InAl3O6 [R3] was studied in SevenNet-l3i5+D3(BJ) (machine-learned potential), where its atomic volume equals 9.6 Å3/atom.

Ge₈S₂Se₃Te₃ [Pmm2] was studied in RPBE (remark: doubtful), where its harmonic average of the effective mass of holes over crystal directions equals 0.128 m_e.

Within r2SCAN meta-GGA, Mn₂HfTiO₆ (manganese hafnium titanium oxide) [R3] is found to have a total magnetic moment per atom of 0.00 μB/atom.

Within HSE06@PBE, Cs₂PtI₆ (cesium platinum iodide) [Fm-3m] ((001) biaxial strain, ε∥ = +2.4%, ε⊥ = 0) is found to have a theoretical Eg^dir of 1.402 eV. Measurements on unstrained Cs2PtI6 (Fm-3m) find an optical gap of 1.3 eV (powder, UV-vis-NIR with integrating sphere).

Within DFT-LDA, Al7P2As5 [R3m] is found to have a harmonic average of the effective mass of holes over crystal directions of 0.280 m_e.

VTi₃Si₂Ge₂ [Pm] ((010) biaxial strain, ε∥ = +2.4%, ε⊥ = 0) was studied in DFT (PBEsol), where its electronic DOS in a window of about ±0.2 eV centered on the Fermi energy equals 0.555 states/eV per atom, its elastic strain energy equals 16.61 meV/atom and its half-trace of the in-plane stress tensor (compression negative) equals 7.290 GPa.

CuSn₂ZnO₄ (copper tin zinc oxide) [P4/nmm] was studied in rVV10, where its theoretical band gap equals 0.00 eV.

B₆N₅P [R3] was studied in GFN1-xTB (tight binding), where its frequency of the lowest Γ-point optical mode (negative values denote imaginary frequencies) equals 364.9 cm^-1.

LiAl₅S₈ (lithium aluminum sulfide) [F-43m] was studied in AM05, where its isotropic Poisson ratio (VRH) equals 0.283, its aggregate compressional wave velocity VP equals 7.036 km/s, its polycrystalline shear wave velocity equals 3.871 km/s and its Debye characteristic temperature from elastic data equals 490.1 K.

Nb₂O₅ (niobium oxide) [Pbam] (+0.75% biaxial strain parallel to (001)) was studied in DFT (PBE), where its elastic strain energy equals 0.412 meV/atom and its half-trace of the in-plane stress tensor (compression negative) equals 0.497 GPa.

intermetallic LaPd [Cmcm] was studied in r2SCAN meta-GGA, where its electronic DOS in a window of about ±0.2 eV centered on the Fermi energy equals 0.725 states/eV per atom and its average vF equals 5.189 10⁵ m/s.

HfNbCN [P4/mmm] (+0.5% biaxial strain parallel to (001)) was studied in SevenNet-0 (machine-learned potential), where its atomic volume equals 11.7 Å3/atom.

Within CHGNet 0.3.0 (machine-learned potential), intermetallic Fe₂Ni [P-3m1] is found to have an atomic volume of 11.5 Å3/atom.

Within DFT (PBEsol), Ga3Al3Sb4As2 [Pmm2] (remark: doubtful: the gap is so narrow that the bands may be crossed or inverted) is found to have a theoretical band gap of 0.14 eV.

Within DFT (PBE), intermetallic FeCu₃Al₂ [Pnma] is found to have a maximum site-projected spin moment of 1.970 μ_B.

A 2D sheet of SnSe (tin selenide) was studied in PET-OMat-S (machine-learned potential), where its heat of formation equals -0.41 eV per atom.

Within DFT (PBE), wurtzite GaN [P63mc] is found to have a harmonic average of the effective mass of holes over crystal directions of 0.381 m_e. When it is measured, the hole mass is 0.8 m_e (hexagonal, 300 K).

dhcp Pd (+3% biaxial strain parallel to (0001)) was studied in MEAM (force field), where its elastic strain energy equals 20.39 meV/atom and its half-trace of the in-plane stress tensor (compression negative) equals 6.701 GPa.

GaAlP₂ (gallium aluminum phosphide) [P3m1] (-2.4% biaxial strain parallel to (11-20)) was studied in DFT-LDA (remark: doubtful), where its effective mass of electrons equals 0.32 m_e.

RbCdGeAs₂ [P-1] was studied in DFT (PBE), where its atomic volume equals 29.4 Å3/atom. In experiments on it, the volume is 27.30 Å³/atom (173 K, diffraction).

Within DFT (PBEsol), a sheet of W3MoS8 (-1% uniaxial strain in its plane, at right angles to a shortest lattice vector) is found to have a VBM depth below vacuum of 5.78 eV.

intermetallic CoAgAl [F-43m] was studied in SevenNet-l3i5 (machine-learned potential) (remark: not the ground state; without LO-TO splitting), where its highest Γ-point phonon frequency equals 224 cm^-1.

Within MACE-MPA-0 (machine-learned potential), B₄PN₃ [P-43m] is found to have a heat of formation of -0.52 eV per atom.

Within rev-vdW-DF2, GeBiSbSe₄ [Cm] is found to have a volumetric mass density of 6.400 g/cc, a mean NN distance of 2.787 angstrom, an a-axis lattice constant of 26.20 angstrom, a b lattice parameter of 4.063 angstrom, a length of lattice vector c of 7.040 angstrom and a conventional-cell β of 95.06 degrees.

Within r2SCAN meta-GGA, ZrTi₆N₇ (zirconium titanium nitride) [C2/m] (+1.6% biaxial strain parallel to (001)) is found to have an electronic DOS in a window of about ±0.4 eV centered on the Fermi energy of 0.418 states/eV per atom, an elastic strain energy of 8.517 meV/atom and a half-trace of the in-plane stress tensor (compression negative) of 8.636 GPa.

Within DFT (PBE), SnGe3HfSiN8 [Pm] (-0.75% uniaxial strain along [100]) is found to have a theoretical band gap of 1.45 eV.

HfNb3WC5 [R3m] (-1% biaxial strain in the (0001) plane) was studied in DFT (PBEsol), where its electronic DOS in a window of about ±0.2 eV centered on the Fermi energy equals 0.312 states/eV per atom, its elastic strain energy equals 4.393 meV/atom and its half-trace of the in-plane stress tensor (compression negative) equals -6.208 GPa.

AlB3N4 [P-6m2] (at 6 GPa) was studied in DFT-LDA, where its harmonic average of the effective mass of holes over crystal directions equals 1.237 m_e.

Within GW (G₀W₀@PBE), NaLi₃H₄ (sodium lithium hydride) [Pmmm] ((100) biaxial strain, ε∥ = +1.5%, ε⊥ = 0) is found to have a theoretical band gap of 5.20 eV.

SnSiO₄ [C2] (ε_[100] = -1%, uniaxial) was studied in HSE06@PBE, where its theoretical band gap equals 4.65 eV.

Ba₂InSbSe₅ [Cmc2₁] (+1.5% biaxial strain parallel to (001)) was studied in CHGNet 0.3.0 (machine-learned potential), where its atomic volume equals 31.7 Å3/atom. Measurements on unstrained Ba2InSbSe5 (Cmc21) find a volume of 29.56 Å³/atom (153 K, diffraction).

Within vdW-DF, W₂CoPtP₂ (tungsten cobalt platinum phosphide) [Pmn2₁] (-1% biaxial strain parallel to (001)) is found to have an electronic DOS in a window of about ±0.4 eV centered on the Fermi energy of 0.622 states/eV per atom.